First-principles data

orthorhombic arsenic, 2 GPa
functional: PBE+D3(BJ)
volume per atom: 20.6 Å3/atom
measured: As (Cmce) at ambient pressure: volume 22.43 Å³/atom (diffraction)

AuPr2O4 (I4/mmm)
functional: SevenNet-l3i5 (machine-learned potential)
volume per atom: 15.4 Å3/atom

AlSc5N6 (P-6m2)
functional: GGA-PBEsol
volume per atom: 12.7 Å3/atom

SiPbN2F2 (Cmmm), at 2.5 GPa
functional: GGA-PBE
volume per atom: 13.0 Å3/atom

ordered W0.5Mo1.5N (C2/m), under biaxial strain of -1% in the (010) plane
functional: SevenNet-l3i5 (machine-learned potential)
volume per atom: 12.1 Å3/atom

c-hafnium dioxide
functional: GGA-PBE
volume per atom: 11.0 Å3/atom
measured: volume 11.15 Å³/atom (diffraction)

Al2Ga2NP3 (Cm)
functional: GFN1-xTB (tight binding)
volume per atom: 19.3 Å3/atom

SnZnCdO4 (Imma)
functional: MACE-MPA-0 (machine-learned potential)
volume per atom: 13.3 Å3/atom